We ran PBEsol on PtSbTe in #198 (compare: mixture) and found that its volume in PBEsol is 23.34 Å³ per atom and its formation energy in PBEsol is -0.416 eV per atom.

We ran PBEsol on NiAs-type ScTe in #194 (compare: elements) and found that its volume in PBEsol is 24.54 Å³ per atom and its formation energy in PBEsol is -1.231 eV per atom.

Experiment gives Zn3(PO4)2 (C2/c) a volume of 12.80 Å³/atom (diffraction). Experiment gives Zn3(PO4)2 (phase not stated) a formation enthalpy of -2899.5 kJ/mol (298 K). When alpha-Zn$_{3}$(PO$_{4}$)$_{2}$ in #15 (compare: elements) is calculated with PBEsol, the volume in PBEsol is 13.06 Å³ per atom and the formation energy in PBEsol is -1.987 eV per atom.